Simulation summary

Within PET-MAD-S 1.6 (machine-learned potential), Ge2Au2Te5 in P-3m1 (P-3m1 order with 0% unlike pairs) is found to have a volume of 26.1 A^3/atom. Within LDA, beta-GaN is found to have a volume of 11.2 A^3/atom. Experimentally, GaN (P63mc) has a volume of 11.52 Å³/atom (diffraction). Within PET-OMat-S (machine-learned potential), Ni2MnGa in Fm-3m (-0.5% biaxial strain in the (001) plane) is found to have a volume of 12.1 A^3/atom. Within CHGNet 0.3.0+D3(BJ) (machine-learned potential), tetragonal Ba3In2O6 in I4/mmm, #139 (-2.4% biaxial strain in the (100) plane) is found to have a volume of 17.3 A^3/atom. Measurements on unstrained Ba3In2O6 (I4/mmm) find a volume of 17.29 Å³/atom (diffraction). Within GGA-PBE, Cd5ZnS6 in P3m1 (+0.5% biaxial strain in the (0001) plane) is found to have a volume of 25.6 A^3/atom. orthorhombic Zn3O2S in Imm2, #44 was studied in GGA-PBE, where its volume equals 14.5 A^3/atom. Within GGA-PBE, hexagonal Na3LiS4 in P-6m2, #187 (-1% uniaxial strain along [0001]) is found to have a volume of 21.2 A^3/atom. hexagonal ScN in P-6m2, #187 was studied in LAK, where its volume equals 12.0 A^3/atom. In the lab, ScN (Fm-3m) shows a volume of 10.94 Å³/atom (diffraction). hexagonal In2GaAs3 in P63mc, #186 was studied in PET-OMat-S (machine-learned potential), where its volume equals 27.8 A^3/atom. Within PET-OMat-S (machine-learned potential), trigonal EuCd2Sb2 in P-3m1, #164 (at 6 GPa) is found to have a volume of 27.1 A^3/atom. orthorhombic Ge9C in Imm2, #44 was studied in GGA-PBEsol, where its volume equals 20.4 A^3/atom. hexagonal HgCdS2 in P63mc, #186 was studied in GGA-PBEsol, where its volume equals 25.2 A^3/atom. cubic KGaHg2 in F-43m, #216 was studied in WC, where its volume equals 24.7 A^3/atom. trigonal Cu2GaAlO4 in P-3m1, #164 (+1% biaxial strain in the (0001) plane) was studied in r²SCAN, where its volume equals 10.6 A^3/atom. Within PBE+D3, CuPt-ordered In2AsSb in R3m, #160 is found to have a volume of 32.5 A^3/atom. K2AgGaF6 in Fm-3m was studied in PET-OMat-S (machine-learned potential), where its volume equals 16.3 A^3/atom. hexagonal MgB2 was studied in r²SCAN, where its volume equals 9.6 A^3/atom. In the lab, MgB2 (P6/mmm) shows a volume of 9.68 Å³/atom (diffraction). Within PET-OMat-S (machine-learned potential), B3 MgTe is found to have a volume of 34.5 A^3/atom. In experiments on MgTe (P63mc), the volume is 32.42 Å³/atom (diffraction). monoclinic ZrPt7Si5Ge3 in Pm, #6 was studied in PET-OMat-S (machine-learned potential), where its volume equals 16.5 A^3/atom. CuPt-ordered Ga2PAs in R3m, #160 (+0.75% biaxial strain in the (11-20) plane) was studied in GGA-PBE, where its volume equals 22.9 A^3/atom. SnSe2 in Fd-3m was studied in MACE-MPA-0 (machine-learned potential), where its volume equals 27.9 A^3/atom. When SnSe2 (P-3m1) is measured, the volume is 25.64 Å³/atom (diffraction). Pa3Sb4 in I-43d (-0.5% uniaxial strain along [110]) was studied in GGA-PBEsol, where its volume equals 26.2 A^3/atom. wurtzite ZnSe (+1% biaxial strain in the (0001) plane) was studied in Stillinger-Weber (force field), where its volume equals 23.0 A^3/atom. In the lab, unstrained ZnSe (P63mc) shows a volume of 22.39 Å³/atom (diffraction). Within GFN1-xTB (tight binding), WNb6 in Fmmm is found to have a volume of 18.5 A^3/atom. monoclinic InCu7O4 in C2/m, #12 (+2.4% biaxial strain in the (001) plane) was studied in GGA-PBE, where its volume equals 15.0 A^3/atom. orthorhombic Mg3Hf2O7 in Cmc21, #36 (+4.5% biaxial strain in the (001) plane) was studied in GGA-PBEsol, where its volume equals 11.7 A^3/atom. Within GGA-PBEsol, CuAu-I ordered InGaAs2 in P-4m2, #115 is found to have a volume of 25.4 A^3/atom. SnS2 in Fd-3m (+2% uniaxial strain along [110]) was studied in r²SCAN, where its volume equals 23.9 A^3/atom. trigonal Cd6S3Se2Te in P31m, #157 (+1.5% uniaxial strain along [1-100]) was studied in LDA, where its volume equals 26.9 A^3/atom. Within PET-OMAD-S (machine-learned potential), rhombohedral LaYGa2Se6 in R32, #155 (at 15 GPa) (remark: doubtful: it relaxed to a cell whose proportions differ from the given one's by over 8%) is found to have a volume of 19.4 A^3/atom. orthorhombic Ca5Mn2Bi6 in Pbam, #55 was studied in GGA-PBE, where its volume equals 31.5 A^3/atom. In2B3PSb4 in R3m was studied in PW91, where its volume equals 22.8 A^3/atom.